| compound | space group | functional | r2SCAN gap with the coupling [eV] | experimental value |
|---|---|---|---|---|
| WMoSe2S2 | P-3m1 | r2SCAN + spin-orbit coupling | 0.86 | WMoSe2S2 (alloy, P63/mmc): optical gap = 1.74 eV (nanostructure, UV-Vis absorbance) |
| Rb3(SeO4)F | #215 | r2SCAN + spin-orbit coupling | 4.82 | - |
| Zn3WN4 | #121 | r2SCAN + spin-orbit coupling | 2.46 | Zn3WN4 (Pmn21): band gap = 4.0 eV (powder, diffuse reflectance) |
| Hf2ON2 | #14 | r2SCAN + spin-orbit coupling | 2.58 | - |
| CsTaSBr4 | #5 | r2SCAN + spin-orbit coupling | 2.32 | - |
| C8H18Br4Si2 | P-1 | r2SCAN + spin-orbit coupling | 4.24 | - |
| BaSr2WN4 | #31 | r2SCAN + spin-orbit coupling | 2.47 | - |
| CsIn(SO4)2 | #147 | r2SCAN + spin-orbit coupling | 5.05 | - |
| Na2Ga2GeS6 | Fdd2 | r2SCAN + spin-orbit coupling | 3.25 | band gap = 3.1 eV |
| Rb2KReO4 | #82 | r2SCAN + spin-orbit coupling | 2.24 | - |
| KBCF6 | P21/c | r2SCAN + spin-orbit coupling | 8.05 | - |
| Rb2ZrAs2 | Ibam | r2SCAN + spin-orbit coupling | 0.93 | - |